crystal & symmetry & system & experiment & method & remark & result \\
\hline
FeO$_3$Sb & No. 160 & -0.75% uniaxial strain along [0001] & - & DFT-r2SCAN & - & hole mass (harmonic mean over directions) 1.429 m_e; largest spin moment on one atom 3.971 μB; energy relative to the unstrained cell 0.369 meV/atom; uniaxial stress, positive in tension -0.899 GPa \\
GeSi3O8 & P321 & -1% biaxial strain in the (0001) plane & - & DFT-PBEsol & - & volume 16.0 Å³ per atom \\
C$_4$Hf$_2$NbV & No. 47 & -3% biaxial strain in the (001) plane & - & DFT-r2SCAN & - & volume 10.8 Å³ per atom \\
PtSe2 & - & sheet & - & DFT-PBEsol & - & lattice constant a 3.696 Å; mean distance to the nearest neighbour 2.497 Å; height between the outermost atoms 2.594 Å; shortest distance from Pt to its first shell of neighbours 2.497 Å; longest distance from Pt to its first shell of neighbours 2.497 Å \\
AlGa$_3$N$_2$Sb$_2$ & No. 35 & - & - & DFT-PBEsol & - & density of states within about 0.2 eV of the Fermi level 0.279 states/eV per atom \\
ordered PbSe$_{0.875}$Te$_{0.125}$ & No. 12 & +2% biaxial strain in the (100) plane & - & GFN1-xTB (tight binding) & - & volume 26.7 Å³ per atom \\
Cs2PdI2F4 & C2/m & -1% uniaxial strain along [010] & - & DFT-PBE & doubtful: the cell may not be fully relaxed & lattice constant a 10.88 Å; lattice constant c 8.849 Å; density 4.059 g/cm³; mean distance to the nearest neighbour 2.412 Å; shortest distance from Pd to its first shell of neighbours 1.983 Å; longest distance from Pd to its first shell of neighbours 1.983 Å \\
Co$_3$Fe$_2$Pt$_3$ & No. 115 & - & - & DFT-PBEsol & - & density of states within about 0.2 eV of the Fermi level 0.841 states/eV per atom; spin polarisation near the Fermi level -52.51 %; largest spin moment on one atom 3.028 μB \\
ordered NbAs$_{0.5}$P$_{0.5}$ & No. 8 & - & - & DFT-r2SCAN & - & energy relative to the Cc order 4.851 meV/atom \\
O$_6$Pb$_2$RuTa & No. 225 & - & - & PET-OMat-S (machine-learned potential) & - & shear modulus (Hill average) 62.63 GPa; Young's modulus (Hill average) 168.1 GPa; elastic constant C11 289.6 GPa; elastic constant C12 120.7 GPa; elastic constant C44 51.18 GPa \\
layered perovskite rubidium tetrafluoromanganate(II) & - & +0.75% biaxial strain in the (001) plane & unstrained Rb2MnF4 (K2NiF4 type, I4/mmm): density 3.95 g/cm³ (293 K, pycnometry); unstrained Rb2MnF4 (tetragonal, I4/mmm): a = 4.25, c = 13.92 Å (X-ray powder diffraction) & DFT-PBEsol & - & lattice constant a 4.244 Å; lattice constant c 13.65 Å; density 4.076 g/cm³; mean distance to the nearest neighbour 2.287 Å; shortest distance from Mn to its first shell of neighbours 2.081 Å; longest distance from Mn to its first shell of neighbours 2.122 Å \\
CoMnNi & No. 107 & - & - & DFT-PBEsol & - & density of states within about 0.4 eV of the Fermi level 1.225 states/eV per atom; largest spin moment on one atom 2.135 μB \\
RhSi & P21/c & -1.5% biaxial strain in the (100) plane & - & DFT-PBE & doubtful & density of states within about 0.2 eV of the Fermi level 0.075 states/eV per atom; energy relative to the unstrained cell 7.391 meV/atom \\
Al$_5$Co$_2$ & No. 12 & - & Al5Co2 (P63/mmc): volume 13.67 Å³/atom (diffraction) & DFT (LDA) & - & volume 13.2 Å³ per atom \\
HfO$_8$Si$_2$Sn & No. 119 & +3% shear strain between [100] and [001] & - & DFT-PBE & - & static dielectric constant 12.4 \\
ordered NbAs$_{0.25}$P$_{0.75}$ & No. 25 & +1% biaxial strain in the (001) plane & - & DFT-r2SCAN & - & longest distance from Nb to its first shell of neighbours 2.623 Å; strain normal to the (001) plane -0.878 % \\
CaPbZr2O6 & Amm2 & at 16 GPa & - & DFT-PBEsol & - & longest distance from Zr to its first shell of neighbours 2.093 Å; change in volume -9.415 % \\
LuGa3 & Pm-3m & +4.5% uniaxial strain along [111], other dimensions held & unstrained LuGa3 (Pm-3m): band gap 0 eV (a metal, no gap) & BLYP & - & calculated band gap 0.00 eV \\
orthorhombic tridymite (SiO2) & C2221 & +1% uniaxial strain along [010] & - & PET-OMat-S (machine-learned potential) & - & energy relative to the unstrained cell 0.312 meV/atom; uniaxial stress, positive in tension 0.685 GPa \\
AsCs$_2$PTa & No. 71 & - & - & SevenNet-l3i5 (machine-learned potential) & doubtful: it relaxed to a cell whose proportions differ from the given one's by over 8% & volume 41.2 Å³ per atom \\
FeMnNi$_2$ & No. 44 & +0.5% biaxial strain in the (001) plane & - & DFT-PBEsol & - & longest distance from Mn to its first shell of neighbours 2.495 Å; strain normal to the (001) plane -0.531 % \\
GeHfO$_8$SiZr & No. 119 & -3% uniaxial strain along [110] & - & DFT-PBE & - & energy relative to the unstrained cell 4.865 meV/atom; uniaxial stress, positive in tension -4.295 GPa \\
Ge$_2$SbTe$_5$V & No. 156 & - & - & rev-vdW-DF2 & - & density of states within about 0.2 eV of the Fermi level 0.443 states/eV per atom; spin polarisation near the Fermi level 90.21 %; largest spin moment on one atom 2.103 μB \\
titanium orthosilicate & No. 164 & - & - & rigid-ion Morse (force field) & - & shear modulus (Hill average) 35.34 GPa; Young's modulus (Hill average) 95.52 GPa; elastic constant C11 152.8 GPa; elastic constant C12 82.87 GPa; elastic constant C13 74.80 GPa; elastic constant C33 198.4 GPa \\
AuBiZr2O6 & P4/mmm & - & - & PBE0 & - & calculated smallest direct gap 2.241 eV \\
Al$_2$LaLuO$_6$ & No. 155 & - & - & DFT (LDA) & - & calculated smallest direct gap 5.049 eV \\
ordered SnSe$_{0.5}$Te$_{1.5}$ & No. 156 & - & - & rVV10 & - & density of states within about 0.2 eV of the Fermi level 0.626 states/eV per atom \\
As$_2$Ru$_2$Sr & No. 139 & - & - & DFT-r2SCAN & - & volume 19.9 Å³ per atom \\
La2O3 & P-3m1 & - & La2O3 (Ia-3): volume 18.62 Å³/atom (diffraction) & PET-MAD-S 1.6 (machine-learned potential) & - & volume 16.3 Å³ per atom \\
Al$_6$As$_2$N$_3$P & No. 8 & -4.5% uniaxial strain along [001] & - & PET-OMAD-S (machine-learned potential) & - & volume 15.0 Å³ per atom \\
C$_2$Ge$_2$Si$_3$Zr & No. 160 & at 4 GPa & - & DFT-PBEsol & - & density of states within about 0.2 eV of the Fermi level 0.371 states/eV per atom \\
lead zirconate & No. 38 & -0.75% uniaxial strain along [010] & - & PET-OMat-S (machine-learned potential) & without LO-TO splitting & highest zone-center phonon 541 cm⁻¹ \\